First-principles data

Compound & Symmetry & Case & Theory & Remark & Result & measured \\
\hline
orthorhombic VRuO$_4$ & Cmmm & - & GGA-PBE & - & lattice constant a 6.579 Å; lattice constant b 6.673 Å; lattice constant c 2.799 Å; density 5.837 g/cm³; mean distance to the nearest neighbour 1.923 Å; shortest distance between two atoms 1.909 Å & - \\
rhombohedral ordered In$_{0.5}$Ga$_{0.5}$N & R-3m & lead substitutional on indium, 1 in 7 & GGA-PBE & - & lattice constant a 3.201 Å; lattice constant c 15.76 Å; mean distance from the doped site to its 6 nearest neighbours 2.406 Å; change in volume per atom 2.491 % & - \\
Fe3O4 & I41/amd & Ga substituting for Fe (4-fold site), 1 in 12 & GGA-PBE & not the ground state & lattice constant a 6.015 Å; lattice constant c 8.535 Å; mean distance from the doped site to its 4 nearest neighbours 1.898 Å; change in volume per atom -0.049 % & - \\
tetragonal Co$_2$HfSi$_2$ & I4/mmm & - & GGA-PBEsol & - & lattice constant a 3.689 Å; lattice constant c 9.523 Å & - \\
tetragonal TiRuIrAl & P4mm & - & GGA-PBEsol & - & lattice constant a 3.043 Å; lattice constant c 5.980 Å & - \\
trigonal InGaNAs & P3m1 & - & DFT-LDA & - & lattice constant a 3.538 Å; lattice constant c 6.623 Å; density 6.325 g/cm³; mean distance to the nearest neighbour 2.209 Å; shortest distance between two atoms 2.093 Å & - \\
orthorhombic Mg$_5$ZnCdSe$_7$ & Imm2 & - & r2SCAN meta-GGA & - & lattice constant a 3.870 Å; lattice constant b 5.490 Å; lattice constant c 27.14 Å & - \\
CrB-type nickel monoboride & - & - & GGA-PBE & - & lattice constant a 2.948 Å; lattice constant b 7.362 Å; lattice constant c 2.982 Å; density 7.132 g/cm³; mean distance to the nearest neighbour 1.947 Å; shortest distance between two atoms 1.787 Å & a = 2.925, b = 7.396, c = 2.966 Å (diffraction, on the paper's own axes), density = 7.13 g/cm³ (CrB type) \\
orthorhombic Ni$_2$AlSb & Pmm2 & - & GGA-PBE & - & lattice constant a 3.394 Å; lattice constant b 3.459 Å; lattice constant c 5.115 Å; density 7.359 g/cm³; mean distance to the nearest neighbour 2.467 Å; shortest distance between two atoms 2.398 Å & - \\
orthorhombic ordered Hf$_{0.5}$Ti$_{0.5}$O$_2$ & Pmn2$_1$ & scandium substitutional on titanium, 1 in 4 & GGA-PBEsol & - & lattice constant a 3.925 Å; lattice constant b 6.323 Å; lattice constant c 9.244 Å; mean distance from the doped site to its 5 nearest neighbours 2.041 Å; change in volume per atom 2.623 % & - \\
monoclinic LuScSi$_2$O$_7$ & C2 & chlorine substitutional on oxygen (site 3 of 4), 1 in 21 & GGA-PBEsol & - & lattice constant a 6.746 Å; lattice constant b 8.803 Å; lattice constant c 4.728 Å; mean distance from the doped site to its 2 nearest neighbours 2.727 Å; change in volume per atom 4.294 % & - \\
trigonal Ga$_2$NAs & P3m1 & carbon substitutional on nitrogen, 11.1% C & GGA-PBE & - & lattice constant a 3.605 Å; lattice constant c 6.153 Å; mean distance from the doped site to its 4 nearest neighbours 2.070 Å; change in volume per atom -0.479 % & - \\
osbornite (titanium nitride) & - & carbon substitutional on nitrogen, 1 in 16 & GGA-PBEsol & - & lattice constant a 4.210 Å; mean distance from the doped site to its 6 nearest neighbours 2.090 Å; change in volume per atom 0.402 % & - \\
trigonal ordered MoSe$_{0.25}$Te$_{1.75}$ & P3m1 & - & rev-vdW-DF2 & - & lattice constant a 3.505 Å; lattice constant c 27.88 Å & - \\
CuAu-ordered GaP$_{0.5}$As$_{0.5}$ & - & selenium substitutional on arsenic, 12.5% Se & GGA-PBEsol & - & lattice constant a 3.930 Å; lattice constant c 5.576 Å; mean distance from the doped site to its 4 nearest neighbours 2.532 Å; change in volume per atom 0.939 % & - \\
zincblende indium arsenide & F-43m & - & GGA-PBE & - & lattice constant a 6.188 Å; density 5.319 g/cm³; mean distance to the nearest neighbour 2.679 Å; mean distance from As to its 4 nearest neighbours 2.679 Å & a = 6.04 Å (zincblende, 293 K), density = 5.67 g/cm³ (cubic, 298 K) \\